Computed values

Experimentally, InTe (I4/mcm) has a formation enthalpy of -71.2 kJ/mol (298.15 K, direct synthesis in a calorimetric bomb). With PBEsol, we obtain for InTe in I4/mcm an enthalpy of formation of -0.3 eV/atom.
With MACE-MPA-0 (machine-learned potential), we obtain for TiHfSnPbO₆ in F4̄3m an enthalpy of formation of -2.5 eV/atom.
Calculations on Cd₄CuAuLi₂ in R3m with PBEsol yield an enthalpy of formation of -0.2 eV/atom.
Calculations on Mg₂Ba₄P₃Cl₃ in C2/m with PBEsol yield an enthalpy of formation of -1.4 eV/atom.
With r2SCAN, we obtain for NiCo₂PtSi₄ in Pm an enthalpy of formation of -0.5 eV/atom.
With PBEsol, we obtain for Cr₄CaCoO₈ in F4̄3m (remark: not the ground state) an enthalpy of formation of -1.9 eV/atom.
In experiments on SnO (P4/nmm), the formation enthalpy is -68.4 kcal/mol (single crystal, 298 K). With LDA, we obtain for SnO in Pmn2₁ an enthalpy of formation of -1.4 eV/atom.
Calculations on NbFeTe₂Se₂ in P6̄m2 with r2SCAN (remark: doubtful: it includes the strain energy of another functional's geometry) yield an enthalpy of formation of -0.3 eV/atom.
Calculations on VHf7Si8 in Pmmm with r2SCAN yield an enthalpy of formation of -0.4 eV/atom.
With PBEsol, we obtain for InGa2AlO6 in R3 an enthalpy of formation of -2.2 eV/atom.
With PBE, we obtain for InGa2N2As in Imm2 (remark: doubtful: it includes the strain energy of another functional's geometry) an enthalpy of formation of 0.0 eV/atom.
Calculations on ScGe₂SbTe₅ in P3m1 with rVV10 yield an enthalpy of formation of -0.4 eV/atom.